r2SCAN+rVV10 run on Cs2Pd2Sn intermetallic (R-3m) (remark: the magnetic order is undecided) finished: largest atomic moment = 0.02 μB, magnetisation = 0.02 T, size of the spin polarisation at Fermi level = 5 %
DFT-r2SCAN run on Tl3Ca4O9 (C2/m) finished: largest atomic moment = 0.15 μB, magnetisation = 0.05 T, size of the spin polarisation at Fermi level = 92 %, lead of parallel spins over the best other order = 7 meV per magnetic atom
r2SCAN+U run on Sr2MnWO6 (P21/c) finished: largest atomic moment = 4.20 μB, magnetisation = 0.00 T, lead of parallel spins over the best other order = -9 meV per magnetic atom [measured: ordered moment 4.54 μB (for Mn, 2.4 K, neutron powder diffraction)]
r2SCAN+U run on Ga2VO4 (P4122) finished: largest atomic moment = 2.16 μB, magnetisation = 0.00 T, lead of parallel spins over the best other order = -176 meV per magnetic atom
r2SCAN+U run on CuCrO2 (R-3m) finished: largest atomic moment = 2.44 μB, magnetisation = 0.00 T, lead of parallel spins over the best other order = -4 meV per magnetic atom [measured: ordered moment 2.8 μB (single crystal, for Cr, 5 K, neutron diffraction)]
DFT-r2SCAN run on Sc2S (scandium sulfide) (P4/nmm) (remark: the magnetic order is undecided) finished: largest atomic moment = 0.18 μB, magnetisation = 0.00 T, size of the spin polarisation at Fermi level = 0.00 %, lead of parallel spins over the best other order = -2 meV per magnetic atom
DFT-r2SCAN run on PdVO4 (palladium vanadium oxide) (I41md) finished: largest atomic moment = 0.64 μB, magnetisation = 0.00 T, lead of parallel spins over the best other order = -13 meV per magnetic atom
DFT-r2SCAN run on SmCrO4 (I41/amd) (remark: 4f moments left out; the magnetic order is undecided) finished: largest atomic moment = 0.76 μB, magnetisation = 0.14 T, size of the spin polarisation at Fermi level = 100 %, lead of parallel spins over the best other order = 1 meV per magnetic atom
DFT-r2SCAN run on CaMnSe2 (calcium manganese selenide) (R-3m) finished: largest atomic moment = 4.49 μB, magnetisation = 0.00 T, lead of parallel spins over the best other order = -5 meV per magnetic atom
DFT-PBEsol run on CrMnB2 (Amm2) finished: largest atomic moment = 1.54 μB, magnetisation = 0.00 T, size of the spin polarisation at Fermi level = 0.00 %, lead of parallel spins over the best other order = -37 meV per magnetic atom
DFT-r2SCAN run on BiCu3Ni4O12 (bismuth copper nickel oxide) (Im-3) finished: largest atomic moment = 0.92 μB, magnetisation = 0.25 T, size of the spin polarisation at Fermi level = 100 %, lead of parallel spins over the best other order = 19 meV per magnetic atom
DFT-r2SCAN run on Y2Co17 (R-3m) finished: largest atomic moment = 1.97 μB, magnetisation = 1.41 T, size of the spin polarisation at Fermi level = 66 %, lead of parallel spins over the best other order = 98 meV per magnetic atom [measured: saturation magnetisation 1.26 T (Th2Zn17 type)]
DFT-r2SCAN run on HfMn3 intermetallic (P3m1) finished: largest atomic moment = 3.97 μB, magnetisation = 0.00 T, size of the spin polarisation at Fermi level = 0.00 %, lead of parallel spins over the best other order = -219 meV per magnetic atom
DFT-r2SCAN run on Zr2TiN (zirconium titanium nitride) (P63/mmc) (remark: the magnetic order is undecided) finished: largest atomic moment = 0.22 μB, magnetisation = 0.00 T, size of the spin polarisation at Fermi level = 0.00 %, lead of parallel spins over the best other order = -1 meV per magnetic atom
DFT-r2SCAN run on LiSm2OsO6 (lithium samarium osmium oxide) (P21/c) (remark: 4f moments left out) finished: largest atomic moment = 1.34 μB, magnetisation = 0.00 T, lead of parallel spins over the best other order = -20 meV per magnetic atom
r2SCAN+U+rVV10 run on NiRuF6 (nickel ruthenium fluoride) (R-3) finished: largest atomic moment = 1.73 μB, magnetisation = 0.00 T
DFT-PBEsol run on Hf4N3 (hafnium nitride) (R3m) (remark: the magnetic order is undecided) finished: largest atomic moment = 0.08 μB, magnetisation = 0.08 T, size of the spin polarisation at Fermi level = 32 %
r2SCAN+U run on Ba4Mn3O10 (barium manganese oxide) (Cmce) finished: largest atomic moment = 2.55 μB, magnetisation = 0.00 T, lead of parallel spins over the best other order = -20 meV per magnetic atom [measured: ordered moment 2.23 μB (orthorhombic, zigzag chains of face-sharing trimers, powder, for Mn, neutron diffraction)]
DFT-r2SCAN run on TiMnZnGa intermetallic (Pmmm) finished: largest atomic moment = 3.56 μB, magnetisation = 0.00 T, size of the spin polarisation at Fermi level = 0.00 %, lead of parallel spins over the best other order = -98 meV per magnetic atom
DFT-r2SCAN run on CrTiVTe4 (Cm) finished: largest atomic moment = 3.41 μB, magnetisation = 0.46 T, lead of parallel spins over the best other order = 12 meV per magnetic atom
DFT-HSE06 run on Ti2(PO4)3 (R-3c) finished: largest atomic moment = 0.10 μB, magnetisation = 0.05 T
r2SCAN+U run on sodium iron double tungstate (P2/c) finished: largest atomic moment = 3.96 μB, magnetisation = 0.00 T, lead of parallel spins over the best other order = -1 meV per magnetic atom [measured: ordered moment 4.5 μB (single crystal, for Fe, 1.6 K, single-crystal neutron diffraction)]
r2SCAN+U run on double perovskite CaMnTi2O6 (P42mc) finished: largest atomic moment = 4.21 μB, magnetisation = 0.00 T, lead of parallel spins over the best other order = -5 meV per magnetic atom
DFT-r2SCAN run on Bi6OsO12 (bismuth osmium oxide) (P-1) (remark: the magnetic order is undecided) finished: largest atomic moment = 0.85 μB, magnetisation = 0.00 T, size of the spin polarisation at Fermi level = 0.00 %